Simulation summary

## KSnSb in P63mc
r²SCAN results
cell volume per atom: 36.8 A^3/atom
measured: volume = 35.89 Å³/atom (diffraction)

## TiSSe, ultrathin sheet, parallel-stacked bilayer, S on top of Se
PBE+D3(BJ) results
remark: doubtful
vacuum work function: 5.42 eV

## EuIn2SiGe in P4mm, 1 + 1 superlattice
PBEsol results
theoretical density: 5.779 g/cm³
mean NN distance: 2.824 Å
a: 4.385 Å
unit cell dimension c: 7.207 Å
mean Si–neighbor distance (5 nearest neighbors): 2.948 Å
mean Ge–neighbor distance (5 nearest neighbors): 2.792 Å

## trigonal ordered WSe1.5Te0.5 in P3m1
GW (G0W0@PBE) results
remark: doubtful
computed energy band gap: 0.97 eV

## orthorhombic In6PNAs4 in Pmm2, (1+1) SL
SevenNet-l3i5 (machine-learned potential) results
arithmetic mean of the Voigt and Reuss shear moduli: 24.52 GPa
isotropic Young's modulus in the Voigt–Reuss–Hill (VRH) scheme: 63.55 GPa
Poisson's ratio (Voigt–Reuss–Hill average): 0.296
empirically estimated Vickers hardness: 3.702 GPa
longitudinal acoustic velocity (polycrystalline average): 3.941 km s⁻¹
speed of sound (shear waves, polycrystal): 2.122 km s⁻¹

## tetragonal CaSnF2I2 in P4mm
LDA results
remark: doubtful: it includes the strain energy of another functional's geometry
ΔH_f: -2.36 eV per atom

## monoclinic Zr2Ta2Si3Ge in Pm
MS2 results
N(E) within ~0.4 eV of E_F: 0.470 states/eV per atom

## Ca4P2O in I4/mmm
PW91 results
computed energy band gap: 1.23 eV

## orthorhombic Ti4Si2PbGe in Pmmm, (2+2) SL
PBE results
remark: doubtful: the cells may differ in a second way, such as a distortion that only some of them made, so their differences needn't come from the stated change
cell volume per atom: 17.2 A^3/atom

## trigonal Ti4Al2CN in P-3m1, (1+1) SL
PBE results
N(E) within ~0.4 eV of E_F: 0.439 states/eV per atom

## ordered In0.5Ga0.5Se, ultrathin sheet, bilayer, one layer rotated by 180°, Se directly above Se
r2SCAN+rVV10 results
remark: doubtful
IP: 6.16 eV

## rock salt NaCl
r2SCAN+D3(BJ) results
cell volume per atom: 21.4 A^3/atom
measured: volume = 22.43 Å³/atom (diffraction)

## monoclinic HfTiSiGe in Pm
LDA results
N(E) within ~0.4 eV of E_F: 0.351 states/eV per atom

## trigonal Hg2Zn2SeSTe2 in P3m1, (1+1) SL
Stillinger-Weber (force field) results
cell volume per atom: 27.4 A^3/atom

## monoclinic titanium chloride TiCl4 in P2/c
LDA results
computed energy band gap: 2.23 eV

## rock-salt ZrN in Fm-3m
revTPSS results
N(E) within ~0.4 eV of E_F: 0.318 states/eV per atom

## SnSeTe, sheet
r2SCAN+D3(BJ) results
N(E) within ~0.2 eV of E_F: 0.304 states/eV per atom

## monoclinic CoNiGeSi in Pm
PBEsol results
ΔH_f: -0.48 eV per atom

## monoclinic YBiO2Cl2 in P2_1/m, (4+4) SL
LDA results
theoretical density: 6.555 g/cm³
mean NN distance: 2.470 Å
a: 6.976 Å
lattice parameter b: 3.799 Å
unit cell dimension c: 15.33 Å
lattice parameter β (conventional cell): 90.24 °

## cubic GaN
r²SCAN results
cell volume per atom: 11.4 A^3/atom
measured: GaN (P63mc): volume = 11.52 Å³/atom (diffraction)

## tetragonal Sn2Pb2Se2TeS in P4/mmm, (2+2) SL
SevenNet-l3i5 (machine-learned potential) results
ΔH_f: -0.42 eV per atom

## tetragonal Li2SrTaNbO7 in P4/mmm, (2+2) SL
SevenNet-l3i5 (machine-learned potential) results
bulk modulus B: 109 GPa

## hexagonal Pt2BiSn intermetallic in P-6m2
PBEsol results
ΔH_f: -0.40 eV per atom

## tantalum sulfide TaS2, ultrathin sheet
PBE+D3(BJ) results
N(E) within ~0.2 eV of E_F: 0.744 states/eV per atom